{"formula": "Cu₃La₂Ru", "sg": "Cm", "xc": "r2SCAN meta-GGA", "theoretical energy band gap [eV]": 0.00}
{"formula": "Sr2Cu(OH)6", "sg": "P21/c", "xc": "r²SCAN+U", "theoretical energy band gap [eV]": 2.70}
{"formula": "Al2Sn2Se5", "sg": "C2/m", "xc": "HSE06 hybrid DFT", "theoretical energy band gap [eV]": 0.88}
{"formula": "As₂OSSr₅", "sg": "P4/mmm", "xc": "HSE06 hybrid DFT", "theoretical energy band gap [eV]": 1.80}
{"formula": "AlMgRhZr", "sg": "F-43m", "xc": "HSE06 hybrid DFT", "theoretical energy band gap [eV]": 0.92}
{"formula": "BaGeO₂S", "sg": "Cmcm", "xc": "HSE06 hybrid DFT", "theoretical energy band gap [eV]": 4.19}
{"formula": "CsTe2O6", "sg": "R-3m", "xc": "HSE06 hybrid DFT", "theoretical energy band gap [eV]": 1.53, "observed": "band gap = 1.36 eV (powder, diffuse reflectance)"}
{"formula": "CoN₂Sr₂", "sg": "I4/mmm", "xc": "HSE06 hybrid DFT", "theoretical energy band gap [eV]": 2.27}
{"formula": "Cs₂GeHgTe₄", "sg": "I-42m", "xc": "HSE06 hybrid DFT", "theoretical energy band gap [eV]": 1.19}
{"formula": "Mg₁₃Mn", "sg": "C2/m", "xc": "r2SCAN meta-GGA", "theoretical energy band gap [eV]": 0.00}
{"formula": "51R-CSi", "xc": "HSE06 hybrid DFT", "theoretical energy band gap [eV]": 2.89, "observed": "CSi (4H, P63mc): band gap = 3.23 eV (indirect)"}
{"formula": "AsSmTe", "sg": "Pnma", "xc": "HSE06 hybrid DFT", "remark": "4f levels left out", "theoretical energy band gap [eV]": 0.48}
{"formula": "W2FeRh9", "sg": "P4/mmm", "xc": "r2SCAN meta-GGA", "theoretical energy band gap [eV]": 0.00}
{"formula": "LaNOV", "sg": "P4/nmm", "xc": "HSE06 hybrid DFT", "theoretical energy band gap [eV]": 0.00}
{"formula": "AgK₅Sb₂", "sg": "R-3m", "xc": "r²SCAN+rVV10", "theoretical energy band gap [eV]": 1.30}
{"formula": "TlSrAsS4", "sg": "P21/m", "xc": "HSE06 hybrid DFT", "theoretical energy band gap [eV]": 2.54}
{"formula": "LaLiN₃Pa", "sg": "Cmcm", "xc": "HSE06 hybrid DFT", "theoretical energy band gap [eV]": 2.12}
{"formula": "CuAu-ordered AlCuS₂", "xc": "HSE06 hybrid DFT", "theoretical energy band gap [eV]": 2.76, "observed": "AlCuS2 (chalcopyrite, I-42d): band gap = 3.5 eV"}
{"formula": "paracostibite CoSSb", "xc": "HSE06 hybrid DFT", "theoretical energy band gap [eV]": 1.00, "observed": "band gap = 0.69 eV (undoped, from high-temperature resistivity, Arrhenius fit of resistivity)"}
{"formula": "Mg30FeSnO32", "sg": "P4/mmm", "xc": "HSE06 hybrid DFT", "theoretical energy band gap [eV]": 2.89}
{"formula": "CaF₈H₂Pt", "sg": "C2/m", "xc": "HSE06 hybrid DFT", "theoretical energy band gap [eV]": 4.82}
{"formula": "GeN₂Zn", "sg": "I-42d", "xc": "GW (G0W0@r²SCAN)", "theoretical energy band gap [eV]": 3.22, "observed": "GeN2Zn (beta-NaFeO2-type orthorhombic, Pna21): band gap = 3.4 eV (powder, UV-vis diffuse reflectance)"}
{"formula": "Li14Mn2Se9", "sg": "P-3", "xc": "HSE06 hybrid DFT", "theoretical energy band gap [eV]": 3.54}
{"formula": "CuF₈Li₂Zn", "sg": "Cmmm", "xc": "HSE06 hybrid DFT", "theoretical energy band gap [eV]": 0.20}
{"formula": "CuO₁₄S₂Sm₂Te₂", "sg": "P-1", "xc": "HSE06 hybrid DFT", "remark": "4f levels left out", "theoretical energy band gap [eV]": 4.35}
{"formula": "FeK₃O₃", "sg": "C2/m", "xc": "HSE06 hybrid DFT", "theoretical energy band gap [eV]": 3.65}
{"formula": "AsTe₂Y₃", "sg": "C2/m", "xc": "HSE06 hybrid DFT", "theoretical energy band gap [eV]": 0.00}
{"formula": "half-Heusler TiPtSn", "sg": "F-43m", "xc": "GW (G0W0@r²SCAN)", "theoretical energy band gap [eV]": 0.98}
{"formula": "BrCGd", "sg": "C2/m", "xc": "HSE06 hybrid DFT", "theoretical energy band gap [eV]": 0.00}
{"formula": "Ga₃LaNi₂", "sg": "P6/mmm", "xc": "r2SCAN meta-GGA", "theoretical energy band gap [eV]": 0.00}
{"formula": "Ga₂Rh₄Sc₃", "sg": "P-3m1", "xc": "r2SCAN meta-GGA", "theoretical energy band gap [eV]": 0.00}
{"formula": "Pd₃Te₂", "sg": "Ibam", "xc": "HSE06 hybrid DFT", "theoretical energy band gap [eV]": 0.00}